PBEsol predicts that GeSi2 (No. 164) (+3.6% biaxial strain in the (0001) plane) has a theoretical direct gap Eg,dir of 0.420 eV. PBE predicts that NbTaNa2O6 (No. 83) has a GH of 107.1 GPa, a Young's modulus (Voigt–Reuss–Hill average) of 254.5 GPa, an elastic tensor component C11 of 223.1 GPa, an elastic tensor component C12 of 69.38 GPa and an elastic tensor component C13 of 61.55 GPa. PET-MAD-S 1.6 (machine-learned potential) gives Mo2As2O (No. 166) (+3% uniaxial strain along [0001]) a volume of 20 Å3/atom. LDA predicts that CdHfCl6 (R-3m) (remark: doubtful: it includes the strain energy of another functional's geometry) has an enthalpy of formation of -1.7 eV per atom. PBE predicts that Ga2TeS (No. 166) has a unit cell dimension a of 3.965 Å, a c-axis length of 19.41 Å, a calculated density of 5.637 g/cm³ and a mean nearest-neighbor separation of 2.759 Å. PBE+U gives Hg2NiOF4 (Cmc21) a maximum local spin moment of 1.830 μB. PBEsol gives LiScSTe (No. 25) an enthalpy of formation of -1.3 eV per atom. revPBE+D3(BJ) predicts that GeSiO4 (No. 109) (-0.5% uniaxial strain along [110]) has a me* of 0.34 m₀. Measurements on unstrained GaN (P63mc) find an electronic permittivity of 5.47. Measurements on unstrained GaN (wurtzite, P63mc) find a refractive index of 2.4 (at 555 nm, 300 K). PBE gives GaN (+3% biaxial strain in the (0001) plane) a min. optical phonon freq. at Γ (imag. as negative) of 136.8 cm-1, a ⟨ε∞⟩ of 6.385 and a directionally averaged long-wavelength refractive index of 2.527. PBEsol gives CSi2 (No. 44) a volume of 13 Å3/atom. HSEsol predicts that AlSc3N4 (No. 123) has a theoretical direct gap Eg,dir of 1.084 eV. In experiments on InP (F-43m), the band gap is 1.34 eV (zinc blende, 300 K). HSE06@PBE gives zinc-blende InP (F-43m) a theoretical direct gap Eg,dir of 1.114 eV. In the lab, unstrained PbV3 (Pm-3n) shows a volume of 15.04 Å³/atom (diffraction). LDA predicts that A15 PbV3 (+1.6% uniaxial strain along [111]) has a volume of 15 Å3/atom. PBE+D3(BJ) gives PbCsBr3 (No. 62) (remark: doubtful: it includes the strain energy of another functional's geometry) an enthalpy of formation of -1.5 eV per atom. r2SCAN+rVV10 gives NbTaCN (No. 123) an electronic density of states near the Fermi level (within about 0.2 eV) of 0.392 states/eV per atom and a Fermi velocity averaged over the Fermi surface of 8.543 10⁵ m/s. PBE predicts that PdPtF6 (R-3) has an electronic density of states near the Fermi level (within about 0.2 eV) of 1.181 states/eV per atom, a GH of 7.02 GPa, a Young's modulus (Voigt–Reuss–Hill average) of 19.32 GPa, an elastic tensor component C11 of 31.96 GPa, an elastic tensor component C12 of 13.74 GPa and an elastic tensor component C13 of 28.45 GPa.